Simulation summary

When IrNbSi [Pnma] is calculated with DFT-PBE, the incompressibility is 245 GPa.
When IrRuVZn [P4/nmm] is calculated with DFT-r2SCAN, the incompressibility is 263 GPa.
When C4SScY2 [Immm] is calculated with DFT-r2SCAN, the incompressibility is 114 GPa.
When CdB2O4 [C2/c] is calculated with DFT-r2SCAN, the incompressibility is 88 GPa.
When AlAs2KNi5 [P4/mmm] is calculated with DFT-r2SCAN, the incompressibility is 70 GPa.
We ran DFT-r2SCAN on kagome FeSn [P6/mmm] and found that its incompressibility is 95 GPa.
We ran DFT-r2SCAN on Cs2F6HgRh [Fm-3m] and found that its incompressibility is 35 GPa.
We ran r2SCAN+rVV10 on zabuyelite (CLi2O3) and found that its incompressibility is 60 GPa. In experiments on it, the bulk modulus is 31.5 GPa (powder, high-pressure neutron diffraction).